Simulation summary

- CrLiTe2 [#164], two-up, one-down spin sequence: DFT-LDA net spin moment 0.25 Bohr magnetons per atom
- NbZnF6 [#225], -1.5% (001) biaxial strain: TM (remark: doubtful: the average over energy may be far from the value at the Fermi level itself, and can even change the other way) DOS within ~0.2 eV of EF 1.817 states/eV per atom
- C12H36Cl12O6S6Tc3 [#2], under 3 GPa pressure: vdW-DF-cx mean atomic volume 11.3 Å3/atom
- Zn3Mg2S2Te3 [#160], uniaxial strain ε = -2% along [1-100]: HSE06 hybrid DFT calculated minimum vertical band gap 1.529 eV, strain energy Es 2.145 meV per atom, uniaxial tensile stress (negative in compression) -1.209 GPa
- Fe2ScY5O2 [#38]: DFT (PBEsol) (remark: doubtful) D_calc 5.782 g cm⁻³, average nearest-neighbor distance ⟨dNN⟩ 2.412 Å, lattice parameter a 8.659 Å, lattice constant b 3.540 Å, cell length c 11.87 Å, mean bond length between the Fe site and its 8 nearest neighbours 2.836 Å
- PdLa2As2 [#194]: PET-OMAD-S (machine-learned potential) arithmetic mean of the Voigt and Reuss shear moduli 29.63 GPa, VRH Young's modulus 79.02 GPa, elastic stiffness coefficient c11 127.4 GPa, elastic stiffness coefficient c12 78.60 GPa, elastic stiffness coefficient c13 59.85 GPa, elastic stiffness coefficient c33 85.65 GPa
- AlCuAgHf [#216]: r2SCAN meta-GGA D_calc 9.696 g cm⁻³, average nearest-neighbor distance ⟨dNN⟩ 2.757 Å, lattice parameter a 6.368 Å, mean bond length between the Hf site and its 8 nearest neighbours 2.757 Å
- AlPt3 [#221]: r2SCAN meta-GGA calculated band gap Eg 0.00 eV
- HgZn4SeTe4 [Cm], at 4.5 GPa: PET-MAD-S 1.6 (machine-learned potential) mean atomic volume 26.3 Å3/atom
- Ca4ZnCu5Sn2 [Amm2]: PET-OMAD-S (machine-learned potential) min. optical phonon freq. at Γ (imag. as negative) 74.77 cm-1
- AlLiTl2H6 [#225]: HSE06 hybrid DFT average electron effective mass 0.27 m₀
- Sr2Au2InGa5 [C2], on the lattice of Sr2Zn2InGa5: DFT (PBEsol) DOS within ~0.2 eV of EF 0.373 states/eV per atom
- NbMnRuGa [F-43m]: DFT (PBEsol) min. optical phonon freq. at Γ (imag. as negative) 195.1 cm-1
- hcp chromium metal: r²SCAN+rVV10 calculated band gap Eg 0.00 eV; vs experiment: Cr (Im-3m): band gap 0 eV (a metal, no gap)
- Cu7Ti2 [#69]: DFT-LDA DOS within ~0.2 eV of EF 0.690 states/eV per atom
- lanthanum cobalt oxide [#127]: HSE06 hybrid DFT calculated minimum vertical band gap 2.589 eV, largest atomic spin magnetic moment 0.028 μB; vs experiment: LaCoO3 (perovskite, R-3c): band gap 0.8 eV (approximate value)
- P4SO6 [P21/c], at 2 GPa: HSE06+D3(BJ) mean atomic volume 14.0 Å3/atom
- Al3MgZn4Rh4Ir4 [#111]: r2SCAN meta-GGA mean atomic volume 13.5 Å3/atom
- Pb5Se4Te [#187]: GFN1-xTB (tight binding) (remark: without LO-TO splitting) maximum zone-center phonon frequency (no LO-TO splitting) 188 cm-1
- Pd3Pt5 [#166]: HSE06 hybrid DFT DOS within ~0.2 eV of EF 0.890 states/eV per atom
- NbSCl2 [#5]: HSE06+D3 calculated minimum vertical band gap 1.829 eV
- C4H2N4S4 [#15]: HSE06+D3 calculated minimum vertical band gap 4.566 eV
- Pd7AgCuSn3 [Imm2], on the lattice of Ni7AgCuSn3: r2SCAN meta-GGA DOS within ~0.4 eV of EF 0.304 states/eV per atom
- GaAlBP3 [Cm]: DFT-LDA average electron effective mass 0.34 m₀
- Al5NiCoTa [#25]: HSE06 hybrid DFT mean atomic volume 13.8 Å3/atom
- Na4C4P3N [#25]: r2SCAN meta-GGA average electron effective mass 1.21 m₀
- Al2InZr [#123]: HSE06 hybrid DFT min. optical phonon freq. at Γ (imag. as negative) 127.0 cm-1
- WAg12 [Im-3]: DFT (PBEsol) formation energy 0.33 eV/atom
- HgZn2MgSe4 [#39]: r2SCAN meta-GGA hole effective mass (harmonic mean over directions) 0.285 m₀, energy relative to the ordered I-4 structure 0.441 meV per atom
- NiTi2 [#140]: PET-OMat-S (machine-learned potential) mean atomic volume 14.8 Å3/atom; vs experiment: NiTi2 (Fd-3m): volume 14.94 Å³/atom (diffraction)
- Ga5InTe3Se3 [#8], +0.5% (001) biaxial strain: HLE17 calculated minimum vertical band gap 1.491 eV
- oxygen [#92]: MACE-MPA-0+D3(BJ) (machine-learned potential) arithmetic mean of the Voigt and Reuss shear moduli 1.71 GPa, VRH Young's modulus 4.70 GPa, Voigt-Reuss-Hill Poisson ratio ν_VRH 0.376